Simulation summary

Crystal, Symmetry, Theory, Calculated bandgap [eV], experimental value
quadruple perovskite LaCu3Mn4O12, -, HSE06 hybrid DFT, 0.00, -
SrY2O4, Pnma, GW (G₀W₀@r2SCAN), 6.07, band gap 6.1 eV (vacuum-ultraviolet reflectance)
RbMgCl3·6H2O, C2/c, HSE06 hybrid DFT, 6.68, -
Ca6Ni5O15, P21, HSE06 hybrid DFT, 2.48, -